## CsThCuPo3 in P21/m
HSE06 results
calculated least direct gap: 1.20 eV
calculated band gap with spin-orbit coupling: 0.66 eV

## FeRh in P4/nmm
r2SCAN results
density: 9.93 g/cm³
cohesive energy: 5.16 eV/atom
states at Fermi level: 0.546 per eV per atom

## GaAlO₃ in R3c
HSE06 results
calculated band gap: 5.88 eV
lab value: GaAlO3 (alloy, R-3c): band gap = 6.45 eV (film, XPS energy-loss onset)

## Cd₂BeSe₃ in Cmc2₁, carriers: holes
HSE06 with spin-orbit coupling where it matters, at 300 K results
density-of-states mass of the holes in HSE06: 0.67 mₑ

## Si₃Te₂O₁₂ in R3̄
HSE06 results
volume: 13.3 Å³ per atom

## Ca2MnTiO6 in P21/c
r2SCAN results
largest atomic moment: 2.44 μB
magnetisation: 0.00 T
lead of parallel spins over the best other order: -17 meV per magnetic atom

## Co₂FeSi in Fm3̄m, (1 1 0) facet
r2SCAN results
work function: 4.87 eV

## La₄Ni₃O₁₂ in C2/m
r2SCAN results
volume: 11.6 Å³ per atom

## NiPt7 in P-43m
r2SCAN results
volume: 14.9 Å³ per atom

## Sr₂AlV₂O₉ in P2₁/m
r2SCAN+U results
density: 3.98 g/cm³
energy above competing phases: 75 meV/atom

## CsCl-type SrO
r2SCAN+rVV10 results
formation energy: -2.68 eV per atom
lab value: SrO (Fm-3m): formation enthalpy = -592 kJ/mol (298 K, Kubaschewski thermochemical tables)

## gamma-In₂Se₃
derived from HSE06, and from the study of doping limits (r2SCAN+rVV10, against HSE06's band edges) results
span between the two doping limits: 1.69 eV

## Al₆As₄S₃ in Cmc2₁, (5 1 0) facet
r2SCAN+rVV10 results
surface energy: 0.76 J/m²

## Pb₃Ru₃O₁₀ in I4₁/amd
r2SCAN results
density: 8.75 g/cm³
energy above competing phases: -7 meV/atom
cohesive energy: 4.74 eV/atom
states at Fermi level: 0.28 per eV per atom

## CdSiN2 in Pna21
HSE06 results
calculated band gap: 2.81 eV

## LiBe2BO4 in Pmn21
HSE06 results
formation energy: -2.67 eV per atom

## Ba₄As₂Te in I4̄2d
r2SCAN+rVV10 results
shear modulus: 20 GPa
Young's modulus: 50 GPa

## ordered Cs₀.₅Rb₀.₅In₀.₅Al₀.₅Se₂ in P4/nbm
r2SCAN+rVV10 results
volume: 30.0 Å³ per atom

## OsSiS in Pmn2₁
r2SCAN+rVV10 results
formation energy: -0.43 eV per atom

## Cd₁₄SnSe₁₆ in Cm
r2SCAN+rVV10 results
density: 5.57 g/cm³
energy above competing phases: 32 meV/atom
cohesive energy: 2.77 eV/atom

## Pt₇RhO₁₅F in P3₁
B3LYP results
formation energy: -0.56 eV per atom

## Ni₁₃Pt₁₁ in I4/mmm, (1 1 0) facet
r2SCAN results
surface energy: 2.27 J/m²

## Ca₁₅Ti₁₅Ru₂O₄₈ in P1
r2SCAN results
volume: 11.2 Å³ per atom

## chalcopyrite MgSnAs₂
r2SCAN results
bulk modulus: 53 GPa

## benitoite-type BaSi₄O₉, (101̄2) facet
r2SCAN results
surface energy: 1.22 J/m²

## NaBi₃Ge₅O₁₄(SO₄) in P1
r2SCANh results
calculated band gap: 4.47 eV

## ScTiCo₂Si₂ in P2₁/m
r2SCAN results
bulk modulus: 150 GPa

## Tl₂Hf₅N₄ in R3̄m
r2SCAN results
formation energy: -1.32 eV per atom

## KCuSi₁₀O₂₁ in P2/c
r2SCAN+rVV10 results
formation energy: -2.86 eV per atom

## Sc₄Hf₂C₅ in P2/m
r2SCAN results
calculated band gap: 0.00 eV

## NaAgP₆O₁₆ in P1
r2SCAN results
electronic permittivity by r2SCAN: 2.58

## Ti₁₀O₁₉ in C2/m, (1 0 1̄) facet
r2SCAN results
work function: 3.98 eV